DFT results

| Compound | Space group | Case | Theory | Result | measured |
|---|---|---|---|---|---|
| fcc Pd | - | - | PBEsol | DOS near E_F (about ±0.2 eV) 2.137 states/eV per atom; ⟨v_F⟩ 2.982 10⁵ m/s; G_H 54.10 GPa; VRH-averaged elastic modulus E 149.4 GPa; C11 249.5 GPa; C12 187.9 GPa | shear modulus = 48 GPa (polycrystal, 298 K), Young's modulus = 113 GPa (291 K), C11 = 226 GPa (fcc, single crystal, 298 K), C12 = 176 GPa (single crystal, 300 K) |
| SiGeP2O | P21 | ε_biax = +1.5% in the (010) plane | PBEsol | volume 19 Å³ per atom | - |